Calculations on W3Al (Immm, orthorhombic) with r2SCAN+rVV10 yield a calculated band gap of 0.00 eV. Calculations on an ordered Hf0.8Zr0.2C(100) slab (C2/m, monoclinic) (14.1 Å slab) with r2SCAN yield a calculated band gap of 0.00 eV. Calculations on a BeZnSe2(11-20) slab (P3m1, trigonal) (5.8 Å slab) with HSE06@PBE yield a calculated band gap of 3.40 eV. With PBE0, we obtain for NbMoReS6 (Cm, monoclinic) a calculated band gap of 1.66 eV. With HSE06@PBE, we obtain for an ordered Mg0.5Cd0.25Hg0.25Te(010) slab (Cm, monoclinic) (4.7 Å slab) a calculated band gap of 2.76 eV. With vdW-DF2, we obtain for a TaNiAl2(100) slab (I-4m2, tetragonal) (7.6 Å slab) a calculated band gap of 0.00 eV. With HSE06@PBE, we obtain for ordered CsPbI0.5Cl1.5Br (Fmmm, orthorhombic) a calculated band gap of 2.11 eV. Experiment gives bulk Hf3Ge2 (P4/mbm) a band gap of 0 eV (metallic, no gap). With PBE, we obtain for a Hf3Ge2(100) slab (P4/mbm, tetragonal) (10.7 Å slab) a calculated band gap of 0.00 eV.